* TiN [Fm-3m], (331) surface, unreconstructed, vicinal to Ti-ended (111), second lowest-energy edge termination in PBEsol at midway chemical potentials, whose least coordinated atom is Ti with 2 neighbours, with 0.33 fewer N atoms per period than the crystal and its terraces would have: DFT-PBEsol (remark: not checked against measurements) WF 3.76 eV [observed: TiN (Fm-3m): work function = 4.6 eV]
* copper (Cu) [Fm-3m, No. 225], decohesion at a (100) layer of silicon atoms substituting for copper, 1 Si per 4 primitive in-plane unit cells (planar density 3.92 × 10¹⁴ cm⁻²), electrically neutral cell, cleaved between layers initially 1.79 Å apart, Si on the relaxed fracture surface: DFT-r2SCAN WF (of the face with Si) 4.55 eV
* Ru [P63/mmc], cleavage through a sheet of Zn on Ru sites in the (0001) plane, 3.95 Zn per nm² or 1 per 4 primitive cells of the plane, neutral cell, cut between atomic planes 2.13 Å apart, with Zn on the relaxed surface after cleaving: DFT-r2SCAN (remark: r2SCAN probably overstates the clean faces' magnetism) WF (of the face with Zn) 4.84 eV
* pseudomorphic Ru overlayer on W(110) at 1 ML coverage: RPBE (remark: the clean slab's structure differs between functionals; the added element's arrangement is assumed) WF 4.20 eV
* Ir [Fm-3m], cleavage through a sheet of Bi on Ir sites in the (111) plane, 3.91 Bi per nm² or 1 per 4 primitive cells of the plane, neutral cell, cut between atomic planes 2.22 Å apart, with Bi on the relaxed surface after cleaving: DFT-r2SCAN WF (of the face with Bi) 4.16 eV
* Co [P63/mmc], (20-21) surface, unreconstructed, terrace ending in a close pair of planes, vicinal to (10-10), lowest-energy edge termination in PBEsol, whose least coordinated atom is Co with 8 neighbours: r2SCAN+rVV10 on rescaled PBEsol geometries (remark: not checked against measurements) WF 4.82 eV [observed: Co (phase not stated): work function = 5 eV (typical literature value)]
* tungsten silicide (WSi₂), (4 3 -1)-oriented surface, C11b structure, unreconstructed step edge on a vicinal of (110), 3rd-lowest-energy termination (PBEsol, μ at the midpoint between the pure-element limits), minimum coordination 5 on W, 1 Si atom per period missing compared with bulk and terraces: LDA on rescaled PBEsol geometries (remark: not checked against measurements) WF 4.36 eV
* nickel (Ni) [Fm-3m, No. 225], (111) surface, no reconstruction: DFT-PBEsol (remark: not checked against measurements) WF 5.21 eV [observed: work function = 5.35 eV (fcc, (111) face)]